At the DFT-PBEsol level, Ni3PdInBi (space group P3m1) shows a DOS near E_F (about ±0.2 eV) of 0.643 states/eV per atom, an isotropically averaged Drude plasma energy of 4.523 eV, a free-carrier plasma energy in the ab plane of 4.972 eV, a bare c-axis plasma frequency ω_p,c of 3.453 eV, a mean ρ_0 × λ over crystal directions of 10.42 10⁻¹⁶ Ω m² and a basal-plane ρλ of 8.796 10⁻¹⁶ Ω m².
At the PBEsol+U level, HfO2 (space group P42/nmc) (remark: doubtful) shows a direction-averaged hole mass m_h (harmonic mean) of 1.245 mₑ.
According to SevenNet-l3i5 (machine-learned potential), CoNiCuAl (space group I-4m2) (remark: without LO-TO splitting) has an ω_max(Γ) of 326 cm-1.
According to PET-OMAD-S (machine-learned potential), Li5In4 (space group P-3m1) (under uniaxial strain of +1.6% in the [11-20] direction) has an atomic volume of 19.0 Å^3/atom.
According to DFT-PBEsol, ScCrH2 (space group Pmmm) (under uniaxial strain of -1% in the [001] direction) has a DOS near E_F (about ±0.2 eV) of 0.415 states/eV per atom, an average v_F of 3.282 10⁵ m/s, a spin polarization near the Fermi level of -15.14 %, a maximum local spin moment of 1.700 μ_B, a ΔE vs. the undeformed cell of 0.267 meV atom⁻¹ and a longitudinal stress in uniaxial tension (+) or compression (−) of -1.106 GPa.
According to DFT-r2SCAN, NiCu2 (space group I4/mmm) has a lowest optical phonon frequency at Γ (imaginary shown as negative) of 162.8 cm-1.
According to MACE-MPA-0 (machine-learned potential), TaNb5C6 (space group P-6) has a lowest optical phonon frequency at Γ (imaginary shown as negative) of 97.64 cm-1.
According to RPBE+D3, a sheet of ZnSnBr6 (+4% biaxial strain in its plane) has an ionization potential (IP) of 7.20 eV.
As measured, unstrained MgO (Fm-3m) has a volume of 9.34 Å³/atom (296 K, diffraction). At the DFT (LDA) level, wurtzite MgO (space group P63mc) (under uniaxial strain of +1.6% in the [11-20] direction) shows an atomic volume of 11.7 Å^3/atom.
At the DFT-PBEsol level, PbBi2TiO6 (space group R3) (-1% biaxial strain parallel to (0001)) shows an ε(0) of 40.1.
According to rSCAN, rutile SnO2 (remark: doubtful: it includes the strain energy of another functional's geometry) has a relative energy vs. the C2221 polymorph of -494.5 meV atom⁻¹.
According to SevenNet-l3i5 (machine-learned potential), FeCoNiSi6 (space group Imm2) has a Hill shear modulus of 30.70 GPa, a VRH Young's modulus of 87.15 GPa, a ν (Hill average) of 0.419, a v_L (polycrystal) of 6.710 km s⁻¹, a transverse elastic wave velocity in the polycrystal of 2.499 km s⁻¹ and a θ_D^el of 360.7 K.
At the DFT-PBE level, SrPbTi2O6 (space group I-42m) (+1.5% biaxial strain parallel to (110)) shows an atomic volume of 12.6 Å^3/atom.
According to DFT-PBEsol, ferroelectric LiNbO3 (space group R3c) (+3% biaxial strain parallel to (11-20)) (remark: doubtful) has a direction-averaged hole mass m_h (harmonic mean) of 2.130 mₑ.
According to MACE-MPA-0 (machine-learned potential), GeSi3O8 (space group Cmmm) has an atomic volume of 8.5 Å^3/atom.
According to r²SCAN+rVV10, HfSe2 (space group P63/mmc) (remark: without LO-TO splitting) has an ω_max(Γ) of 236 cm-1.
According to DFT-r2SCAN, Ga4P2AsSb (space group Amm2) has an atomic volume of 22.9 Å^3/atom.
At the rSCAN level, Fe3In (space group Pm-3m) shows a DOS near E_F (about ±0.2 eV) of 0.574 states/eV per atom, an average v_F of 3.879 10⁵ m/s, a spin polarization near the Fermi level of -36.92 % and a maximum local spin moment of 2.694 μ_B.
At the r²SCAN+D3(BJ) level, Ga2SeS (space group P-6m2) shows a calculated VBM–CBM gap of 1.52 eV.
At the DFT-PBE level, Hf2ZrCN2 (space group C2) (-2.4% biaxial strain parallel to (001)) shows a longest Hf bond length in the first coordination shell of 2.295 Å and an ε_⊥ (normal to the (001) plane) of 1.647 %.
According to DFT-r2SCAN, CsScHf2O6 (space group Amm2) has a D_calc of 7.399 g/cm^3, a mean nearest-neighbor separation of 2.105 Å, a unit-cell parameter a of 8.161 Å, a length of lattice vector b of 5.762 Å, a unit-cell edge length c of 6.021 Å and a Cs-site bond length averaged over the 20 nearest neighbours of 3.293 Å.
According to vdW-DF-cx, Mo2S3Se (space group P3m1) (under uniaxial strain of -1% in the [0001] direction) has a direction-averaged hole mass m_h (harmonic mean) of 0.777 mₑ, a ΔE vs. the undeformed cell of 0.334 meV atom⁻¹ and a longitudinal stress in uniaxial tension (+) or compression (−) of -0.628 GPa.
At the DFT-PBE level, Ta3Nb3Ru2C4 (space group P-3m1) shows a DOS near E_F (about ±0.4 eV) of 0.554 states/eV per atom.
According to PBE+rVV10L+U, Au5Cl3Br2 (space group Immm) has a DOS near E_F (about ±0.2 eV) of 0.198 states/eV per atom.